Calculations on trigonal zirconium titanium nitride (Zr5TiN6) (space group P-3m1) with PBE yield a volume of 11.7 Å³ per atom.
Calculations on orthorhombic Sn2S3Se (space group Imm2) with PBEsol yield a volume of 23.9 Å³ per atom.
Calculations on monoclinic CoNi3Ge2Si2 (space group Pm) with PBEsol yield a volume of 12.3 Å³ per atom.
Calculations on HfTiO4 (space group P21) (+1.6% biaxial strain in the (001) plane) with PBEsol yield a volume of 10.7 Å³ per atom.
Calculations on stishovite (SiO2) (space group P42/mnm) with r2SCAN yield a volume of 7.8 Å³ per atom. In the lab, SiO2 (P42/mnm) shows a volume of 7.75 Å³/atom (diffraction).
Calculations on trigonal GaInAsSb (space group P3m1) with LDA yield a volume of 27.6 Å³ per atom.
Calculations on cubic PbSiO3 (space group Pm-3m) with r2SCAN yield a volume of 10.2 Å³ per atom. When PbSiO3 (P2/c) is measured, the volume is 14.79 Å³/atom (diffraction).
With r2SCAN, we obtain for rhombohedral NaAuC2N2 (space group R-3) a volume of 17.3 Å³ per atom.
With r2SCAN, we obtain for L10 FeNi (space group P4/mmm) (under 10 GPa) a volume of 10.6 Å³ per atom. Experimentally, FeNi (P4/mmm) at ambient pressure has a volume of 11.49 Å³/atom (diffraction).
Calculations on hexagonal barium chromium tungsten oxide (Ba3Cr2WO9) (space group P63/mmc) with PBE+U yield a volume of 13.8 Å³ per atom.
Calculations on cubic Rb-Sr compound Rb3Sr (space group Pm-3m) with SCAN yield a volume of 80.9 Å³ per atom.
Calculations on orthorhombic Au-Cu-Sn compound AuCuSn2 (space group Pnnm) (-1% uniaxial deformation along [010]) with r2SCAN yield a volume of 20.8 Å³ per atom.